First-principles data

At the PBEsol level, trigonal InGaN<sub>2</sub> in P3m1, #156 shows a shear modulus (Hill average) of 70.45 GPa, a Young's modulus (Hill average) of 183.5 GPa, an elastic constant C11 of 249.8 GPa, an elastic constant C12 of 106.6 GPa and an elastic constant C13 of 93.84 GPa.
At the r²SCAN level, rock-salt AgCl in Fm-3m (started as rocksalt) shows a volume of 21.3 Å³/atom. Experimentally, it has a volume of 21.33 Å³/atom (diffraction).
At the LDA level, δ′-NbN in P6<sub>3</sub>/mmc, #194 shows a bulk modulus of 357 GPa. Measurements on NbN (hexagonal epsilon-NbN, P63/mmc) find a bulk modulus of 373.3 GPa (ceramic, 300 K, ultrasonic interferometry).
According to PBEsol, tetragonal Ba<sub>2</sub>LaAu<sub>3</sub>O<sub>6</sub> in P4/mmm, #123 (remark: doubtful) has a density of states within about 0.4 eV of the Fermi level of 0.122 states/eV per atom.
At the MACE-MPA-0 (machine-learned potential) level, RhCuAl4 in I422 (+2% uniaxial strain along [110]) shows an energy relative to the unstrained cell of 3.245 meV/atom and a uniaxial stress, positive in tension of 3.414 GPa.
According to GW (G₀W₀@PBE), trigonal Ga<sub>3</sub>PAs<sub>2</sub> in P3m1, #156 has a calculated band gap of 1.32 eV.
According to optB86b-vdW, rhombohedral Nb<sub>2</sub>CSi in R-3m, #166 has a density of states within about 0.2 eV of the Fermi level of 0.682 states/eV per atom and a mean Fermi velocity of 4.655 10⁵ m/s.
According to PBEsol, monoclinic TaNbC<sub>2</sub> in Cm, #8 (-0.5% uniaxial strain along [001]) has a longest distance from C to its first shell of neighbours of 2.236 Å and a mean transverse strain of 0.127 %.